A neutral Te vacancy (next to 2 Bi and 1 Sb) in a sheet of BiSbSeTe2 (20-atom cell, from the pure elements) was studied in DFT (r2SCAN) (remark: doubtful: it includes the strain energy of another functional's geometry), where its E_f equals 1.57 eV.
As measured, undoped SiO2 (phase not stated) has a band gap of 9.0 eV (indirect). Within DFT (r2SCAN), F(O) (site 2 of 2) in SiO2 [P6322] (1/24 substitution) is found to have a theoretical maximum bandgap in the neighbourhood of the Fermi energy of 5.404 eV and a theoretical energy of the lowest unoccupied state relative to the highest occupied state of 0.000 eV.
an ordered ZrPtGe0.5Si0.5(11-20) slab [R3m] (4.4-Å-thick slab) was studied in DFT-PBE, where its surface energy γ equals 1.77 J m⁻².
Within DFT-PBE, a CsCl-type FeRh(110) slab (17.0-Å-thick slab) is found to have a surface energy γ of 1.90 J m⁻².
InSn3 [I4/mmm] was studied in DFT-PBE, where its density of states within about 0.4 eV of the Fermi energy equals 0.489 states/eV per atom, its highest zone-center phonon frequency of the computed cell equals 103.4 cm^-1, its direction-averaged Drude plasma frequency equals 9.337 eV, its basal-plane Drude plasma energy ħω_p equals 9.161 eV, its intraband plasma energy for polarisation parallel to the c axis equals 9.681 eV and its ρ × λ (directional average) equals 7.834 10⁻¹⁶ Ω m².
Within HSE06@PBE, ordered Cd0.5Hg0.5S [P3m1] is found to have a theoretical maximum bandgap in the neighbourhood of the Fermi energy of 1.134 eV and a theoretical energy of the lowest unoccupied state relative to the highest occupied state of 1.134 eV.
Within SevenNet-l3i5 (machine-learned potential), an ordered Hg0.5Zn0.5O(110) slab [Cmmm] (12.2-Å-thick slab) is found to have a surface energy γ of 0.21 J m⁻².
Within PET-OMat-S (machine-learned potential), CsRb3Br2I2 [I4mm] is found to have a ΔH_f of -1.70 eV per atom.
Pb substituting for Ga in InGaAsSb [P3m1] (1 in 9) was studied in DFT-PBE, where its density of states within about 0.4 eV of the Fermi energy equals 0.190 states/eV per atom.
Al substituting for Zn in MgZnSe2 [P3m1] (1 in 9) was studied in DFT (r2SCAN), where its a-axis lattice constant equals 4.130 angstrom, its length of lattice vector c equals 6.712 angstrom, its average distance from the impurity site to the 4 nearest atoms equals 2.469 angstrom and its relative change in volume per atom equals 1.070 %.
Within DFT-PBE, an ordered ZrSi1.5Ge0.5(100) slab [C2] (4.5-Å-thick slab) is found to have a vacuum work function of 3.91 eV.
Experiment gives Al2O3 (R-3c) a mean surface energy of 1 J/m² (from equilibrium with liquid nickel, sessile drop). an alpha-Al2O3(10-11) slab (9.9-Å-thick slab) was studied in SevenNet-l3i5 (machine-learned potential), where its surface energy γ equals 2.02 J m⁻².
Within SevenNet-0 (machine-learned potential), MgSiO3 [C2/m] is found to have a lowest zone-center optical phonon frequency (negative if imaginary) of 135.9 cm^-1.
Within PW91, an ordered In0.5Ga0.25Al0.25Sb(010) slab [Cm] (9.1-Å-thick slab) is found to have an E_vac − E_VBM of 4.56 eV.
Within DFT (LDA), the (111) surface of NaTl-type LiZn [Fd-3m] (3.6 Å film) (remark: doubtful: it includes the strain energy of another functional's geometry) is found to have a surface energy γ of 0.68 J m⁻².
Within DFT-PBEsol, PdNi [R-3m] is found to have a total magnetic moment per atom of 0.51 μB per atom.
Within PW91, a BiCuSeO(100) slab [P4/nmm] (3.9-Å-thick slab) is found to have an E_vac − E_VBM of 3.67 eV.
Within DFT-PBE, an ordered SrHf0.5Ti0.5O3(100) slab [I4/m] (11.2-Å-thick slab) is found to have an E_vac − E_VBM of 6.15 eV.
Within MACE-MPA-0 (machine-learned potential), Zn(Co) in CoWP [Pnma] (1/8 substitution) is found to have an energy of substitution of 2.24 eV.
Measurements on ScAg (Pm-3m) find a formation enthalpy of -52.5 kJ/mol. B2 ScAg was studied in PET-OMat-S (machine-learned potential), where its ΔH_f equals -0.28 eV per atom.
Within DFT-PBEsol, Cs4SnPbCl12 [P4/mmm] is found to have an excess enthalpy over a mechanical mixture of Fm-3m Cs2PbCl6 and Fm-3m Cs2SnCl6 of 0.060 meV/atom.
Within DFT-PBEsol, CrFe2 [P-3m1] is found to have an atomic volume of 10.9 Å³ per atom.
Within DFT-PBEsol, a NiAs-type CrTe(11-20) slab [P63/mmc] (6.1-Å-thick slab) is found to have a density of states within about 0.4 eV of the Fermi energy of 0.606 states/eV per atom, a degree of spin polarisation around E_F of 31.15 % and a maximum site-projected spin moment of 3.345 Bohr magnetons.
Within HSE06@PBE, PbSiAsSb [R3m] is found to have a theoretical electronic band gap of 0.65 eV.
Within DFT-PBEsol, a MnNiTe2(11-20) slab [R-3m] (5.7-Å-thick slab) is found to have a density of states within about 0.2 eV of the Fermi energy of 0.519 states/eV per atom, a degree of spin polarisation around E_F of 2.46 % and a maximum site-projected spin moment of 3.957 Bohr magnetons.
A neutral Te vacancy (next to 3 Ta) in TaWTe4 [P-6m2] (24-atom cell) was studied in optB88-vdW (remark: doubtful), where its density of states within about 0.4 eV of the Fermi energy equals 0.378 states/eV per atom.
When bulk GaP0.5As0.5 (alloy, F-43m) is measured, the band gap is 2.05 eV. Within PBE0@PBE, an ordered GaP0.5As0.5(11-20) slab [P3m1] (3.9-Å-thick slab) is found to have a theoretical electronic band gap of 3.30 eV.
Within DFT-PBEsol, CsLi2Cl3 [Cmcm] is found to have an a-axis lattice constant of 9.502 angstrom, a unit cell dimension b of 11.37 angstrom, a length of lattice vector c of 5.765 angstrom, a D_calc of 2.700 g/cm3, an average nearest-neighbour interatomic distance of 2.521 angstrom and a minimum interatomic distance of 2.289 angstrom.
an orthorhombic BaCl2(010) slab (4.7-Å-thick slab) was studied in HSE06@PBE, where its E_vac − E_VBM equals 8.87 eV.
an Al3P2As(11-20) slab [P3m1] (9.8-Å-thick slab) was studied in DFT-PBEsol, where its electron affinity (EA) equals 4.76 eV.
Within MACE-MPA-0 (machine-learned potential), a Ni2TlS2(100) slab [I4/mmm] (5.6-Å-thick slab) is found to have a surface energy γ of 0.22 J m⁻².
As measured, PdSn (Pnma) has a = 6.13, b = 3.87, c = 6.32 Å (diffraction, on the paper's own axes). Within DFT-PBE, MnP-type PdSn is found to have an a-axis lattice constant of 6.219 angstrom, a unit cell dimension b of 3.993 angstrom, a length of lattice vector c of 6.432 angstrom, a D_calc of 9.362 g/cm3, an average nearest-neighbour interatomic distance of 2.698 angstrom and a minimum interatomic distance of 2.698 angstrom.